Calculated properties

Calculations on Ca2RhCuGa (Imm2) (2 GPa) with DFT-PBEsol (remark: without LO-TO splitting) yield a highest zone-center phonon of 242 cm⁻¹.
With DFT (LDA), we obtain for SrSn3S4 (R-3m) (remark: without LO-TO splitting) a highest zone-center phonon of 258 cm⁻¹.
Calculations on KNa2As (R3m) with DFT-PBEsol (remark: without LO-TO splitting) yield a highest zone-center phonon of 210 cm⁻¹.
With DFT-r2SCAN, we obtain for CsK4H5 (C2/m) a formation energy of -0.27 eV per atom.
With Stillinger-Weber (force field), we obtain for Hg2Zn3Se4Te (R3m) (+1% biaxial strain in the (0001) plane) a volume of 26.2 Å³ per atom.
When unstrained InS (Pnnm) is measured, the smallest direct gap is 2.44 eV (single crystal, 300 K, optical measurements). With RS-DDH, we obtain for InS (Pnnm) ((100)-plane biaxial strain: +1%) a computed smallest direct gap of 2.387 eV.
Calculations on Ca2Zn2SeTe3 (Cm) with r²SCAN+D4 yield a computed smallest direct gap of 1.448 eV.
Calculations on Ga4Al3NSb6 (R3m) with DFT-PBEsol yield a computed band gap of 0.00 eV.
When unstrained BiVO4 (pucherite, Pbcn) is measured, the density is 6.69 g/cm³. When unstrained BiVO4 (tetragonal scheelite type, I41/a) is measured, a = 5.147, c = 11.722 Å. Calculations on tetragonal scheelite BiVO4 ((001)-plane biaxial strain: +1%) with DFT-r2SCAN yield a lattice constant a of 5.173 Å, a lattice constant c of 11.50 Å, a density of 6.994 g/cm³, a mean distance to the nearest neighbour of 1.848 Å, a shortest distance from O to its first shell of neighbours of 1.726 Å and a longest distance from O to its first shell of neighbours of 1.726 Å.
Calculations on AuS2I (C2221) with HSE06+D3 yield a density of 5.439 g/cm³, a mean distance to the nearest neighbour of 2.238 Å, a lattice constant a of 8.595 Å, a lattice constant b of 12.41 Å, a lattice constant c of 4.442 Å and a mean distance from the I site to its 2 nearest neighbours of 2.742 Å.
With rMS-RPBEl, we obtain for Mg2Pb3 (R-3m) ([0001], [11-20] shear strain component = +2.4%) a density of states within about 0.2 eV of the Fermi level of 0.481 states/eV per atom.
Calculations on GdScO2 (R-3m) (at 12 GPa) with DFT-r2SCAN yield a largest spin moment on one atom of 6.901 μB.
With optB86b-vdW, we obtain for CrPt2 (Immm) (remark: not the ground state; doubtful: it includes the strain energy of another functional's geometry) a formation energy of -0.19 eV per atom.
Calculations on Ba2MgCd3Ge4 (C222) ((001)-plane biaxial strain: -1%) with DFT-PBEsol (remark: without LO-TO splitting) yield a highest zone-center phonon of 244 cm⁻¹.
With PET-OMat-S (machine-learned potential), we obtain for CoAlRuCu (I4/mmm) (remark: doubtful: the cell and its end members may not have kept one structure) an energy of mixing from CoRu2Cu and CoAl2Cu in the P4/mmm structure of -97.28 meV/atom.
With DFT-PBEsol, we obtain for Tl2MoO2S2 (C2/c) a lowest optical phonon at the zone centre (negative if imaginary) of 20.35 cm⁻¹, a mean electronic relative permittivity of 5.695 and a long-wavelength refractive index (mean over directions) of 2.386.